Calculated properties

Crystal; Symmetry; System; Functional; Remark; Result; experimental value
HfO8Sn3; #115; -; DFT (PBEsol); doubtful: it includes the strain energy of another functional's geometry; formation enthalpy -2.01 eV per atom; -
BaSr3F8; R-3m; -0.5% biaxial strain in the (0001) plane; WC; doubtful; orientationally averaged effective hole mass (harmonic average) 2.886 m₀; -
Co2FeMnNi4; #25; -1% uniaxial strain along [100]; DFT (PBEsol); -; magnetic moment 1.40 μB/atom; -
1T-NbSe2; P-3m1; -2% biaxial strain in the (0001) plane; PBE+D3(BJ); without LO-TO splitting; top zone-centre optical mode 318 cm^-1; -
KCuH2O2; C2; -; DFT (PBEsol); -; effective mass of electrons 0.88 m₀; -
beta-HV2; #12; +3% biaxial strain in the (001) plane; PET-MAD-S 1.6 (machine-learned potential); -; mean atomic volume 9.8 Å³ per atom; -
F6Hg2Mg2O; #59; -; DFT (PBEsol); -; mean atomic volume 12.8 Å³ per atom; -
Sb2Te3; -; sheet, -3% biaxial strain in its plane; PBE+D3(BJ); -; valence band maximum below the vacuum level 4.49 eV; -
Hf3O8W; #12; -; r2SCAN meta-GGA; -; formation enthalpy -3.29 eV per atom; -
C2K2Pd; #164; on the lattice of Rb2PdC2; DFT (PBEsol); -; "GH 13.79 GPa; VRH-averaged elastic modulus E 35.40 GPa; stiffness matrix element C11 26.23 GPa; stiffness matrix element C12 7.77 GPa; stiffness matrix element C13 5.72 GPa"; -
Hf2NbSi8Ti5; #25; -1.2% biaxial strain in the (010) plane; r2SCAN meta-GGA; -; mean atomic volume 15.4 Å³ per atom; -
HfO4Zr; #113; -; SevenNet-0 (machine-learned potential); -; formation enthalpy -3.45 eV per atom; -
BaCaO6Ti2; #123; +1.5% biaxial strain in the (001) plane; DFT (PBEsol); -; minimum optical phonon frequency ω_min at the Γ point (imaginary modes negative) -200.8 cm^-1; -
Ge6O; #163; -; r2SCAN meta-GGA; -; density of electronic states g(E) within roughly 0.4 eV on either side of the Fermi level 0.395 states/eV per atom; -
Mo3WS8; Imm2; +1.5% uniaxial strain along [001], other dimensions held; DFT (PBE); -; calculated band gap 0.81 eV; -
LaS3Y; #156; -; DFT-LDA; -; "orientationally averaged effective hole mass (harmonic average) 0.405 m₀; GH 20.40 GPa; VRH-averaged elastic modulus E 55.96 GPa; stiffness matrix element C11 110.6 GPa; stiffness matrix element C12 75.76 GPa"; -
Ti3Co3Ge2Si; P-62m; -; PET-OMat-S (machine-learned potential); -; mean atomic volume 13.5 Å³ per atom; -
cubic InP; #216; -; r2SCAN meta-GGA; -; mean atomic volume 25.7 Å³ per atom; volume = 25.03 Å³/atom (diffraction)
Ag2Au3Cd3Pd4; #164; -; r2SCAN meta-GGA; -; density of electronic states g(E) within roughly 0.4 eV on either side of the Fermi level 0.315 states/eV per atom; -
Ge6Si5Sn; #25; -; DFT (PBEsol); -; formation enthalpy 0.04 eV per atom; -
ferroelectric NNaO2; -; -0.8% uniaxial strain along [010]; CHGNet 0.3.0 (machine-learned potential); "doubtful: it relaxed to a cell whose proportions differ from the given one's by over 8%; without LO-TO splitting"; top zone-centre optical mode 1282 cm^-1; "unstrained NNaO2 (ferroelectric, Imm2): highest zone-centre phonon = 1320 cm⁻¹ (298 K, nu1 internal mode, A1; only TO frequencies listed)"
cubic perovskite CsF3Sn; -; -; DFT (PBE); doubtful: it includes the strain energy of another functional's geometry; formation enthalpy -2.43 eV per atom; -
AlGaIn2O6; #187; -; MACE-MPA-0 (machine-learned potential); -; "GH 77.39 GPa; VRH-averaged elastic modulus E 201.2 GPa; stiffness matrix element C11 255.0 GPa; stiffness matrix element C12 135.4 GPa; stiffness matrix element C13 114.8 GPa; stiffness matrix element C33 269.1 GPa"; -
O2Si; #227; -1% biaxial strain in the (111) plane; Tersoff (force field); -; mean atomic volume 18.0 Å³ per atom; unstrained O2Si (Fd-3m): volume = 15.04 Å³/atom (diffraction)